When NaGa2 in I4/mmm is calculated with r2SCAN, the formation energy is -0.06 eV/atom. We ran MACE-MPA-0 (machine-learned potential) on SrMgTi2O6 in No. 225 and found that its shear modulus (Hill average) is 95.84 GPa, its Young's modulus (Hill average) is 244.3 GPa, its elastic constant C11 is 324.5 GPa, its elastic constant C12 is 108.8 GPa, its elastic constant C44 is 88.56 GPa and its Poisson's ratio (Hill average) is 0.275. When HfZrTi2Te8 in No. 10 is calculated with PW91 (remark: doubtful: it includes the strain energy of another functional's geometry), the formation energy is -0.78 eV/atom. We ran r2SCAN on bcc Ta and found that its bulk modulus is 204 GPa. In experiments on it, the bulk modulus is 196.3 GPa (bcc, polycrystal, 298 K). When Pd3As2Se2 in No. 12 is calculated with MACE-MPA-0 (machine-learned potential) (remark: without LO-TO splitting), the highest zone-center phonon frequency is 213 cm-1. We ran PBE0@PBE on HfSSe in No. 156 (-0.5% isotropic strain within the (0001) plane) and found that its calculated smallest direct gap is 3.145 eV. We ran LDA on GeSc2Te4 in No. 119 (at 4 gigapascals) and found that its lattice constant a is 5.661 Å, its lattice constant c is 11.19 Å, its density is 6.230 g/cm³, its mean distance to the nearest neighbour is 2.807 Å and its mean distance from the Sc site to its 6 nearest neighbours is 2.829 Å. When cubic CsPbCl3 is calculated with PBE+D3, the formation energy is -1.72 eV/atom. When Zn2SnGeO6 in No. 12 (uniaxial strain ε = +2% along [001]) is calculated with r2SCAN, the energy relative to the unstrained cell is 3.117 meV/atom and the uniaxial stress, positive in tension is 4.615 GPa. When TaWMo2Se8 in Cm (+0.75% uniaxial strain along [001]) is calculated with GFN1-xTB (tight binding), the volume is 19.2 Å³/atom. When WMo2 in No. 12 (+1% isotropic strain within the (001) plane) is calculated with EAM (force field), the energy relative to the unstrained cell is 4.744 meV/atom and the mean in-plane stress, positive in tension is 4.730 GPa. When ThFe2 in No. 227 (with the lattice vectors of ThOs2) is calculated with PET-OMat-S (machine-learned potential), the bulk modulus is 151 GPa. When GeSi7 in No. 156 is calculated with PBEsol, the lattice constant a is 3.842 Å, the lattice constant c is 12.70 Å, the density is 2.754 g/cm³ and the mean distance to the nearest neighbour is 2.357 Å. When GeSi9 in R3m is calculated with MACE-MPA-0 (machine-learned potential), the formation energy is 0.00 eV/atom. When BaCl2 in No. 62 (-1.2% isotropic strain within the (001) plane) is calculated with PET-OMAD-S+D3(BJ) (machine-learned potential), the volume is 26.9 Å³/atom. In experiments on unstrained BaCl2 (Pnma), the volume is 29.24 Å³/atom (diffraction). When WSSe in No. 187 (P-6m2 configuration, 35% heteroatomic pairs) is calculated with MACE-MPA-0+D3(BJ) (machine-learned potential), the volume is 19.4 Å³/atom.